First-principles data

compound, space group, system, functional, result, expt.
AlGa3C2O2, Fmm2, -, PBEsol, shear modulus (Hill average) 85.53 GPa; Young's modulus (Hill average) 215.3 GPa; highest zone-centre vibration of the computed cell 765.8 cm⁻¹; energy of mixing from Al2CO and Ga2CO in the P-4m2 structure -9.287 meV/atom; Poisson's ratio (Hill average) 0.259; longitudinal speed of sound in a polycrystal 7.175 km/s, -
rhombohedral Sr2LaTaO6, R-3, at the lattice parameters of Ca2LaTaO6, SevenNet-0 (machine-learned potential), lowest optical phonon at the zone centre (negative if imaginary) 17.72 cm⁻¹, -
orthorhombic CuGaSiO4, Imma, -, mBEEF, volume 9.8 Å³ per atom, -
Nb4Ni, C2/m, -, MACE-MPA-0 (machine-learned potential), lowest optical phonon at the zone centre (negative if imaginary) 78.33 cm⁻¹, -
In, Im-3m, -, HSE06, density of states within about 0.2 eV of the Fermi level 0.428 states/eV per atom; mean Fermi velocity 16.49 10⁵ m/s, -
hexagonal CaAgAs, P63mc, -, r²SCAN+D3(BJ), theoretical band gap 0.22 eV, -
I2Br, C2, -, rVV10, lattice constant a 6.898 Å; lattice constant b 5.376 Å; lattice constant c 13.04 Å; density 4.685 g/cm³; mean distance to the nearest neighbour 2.817 Å; mean distance from Br to its 2 nearest neighbours 2.795 Å, -
Cs3TaS4, I-43m, -, PET-OMat-S (machine-learned potential), volume 39.2 Å³ per atom, "Cs3TaS4 (Pnma): volume = 35.46 Å³/atom (153 K, diffraction)"